{"formula": "Sr₂FeWO₆ (strontium iron tungstate)", "sg": "Fm-3m, cubic", "case": "in the ferromagnetic phase", "xc": "HSE12s", "remark": "doubtful: the run may have ended in a false, metastable or unconverged electronic or spin state", "maximum local spin moment [μB]": 0.000, "experiment": "Sr2FeWO6 (P21/c): ordered moment 3.86 μB (for Fe, 10 K, neutron powder diffraction)"}
{"formula": "WCu₇", "sg": "I4/mmm, tetragonal", "xc": "EAM (force field)", "B0 [GPa]": 116}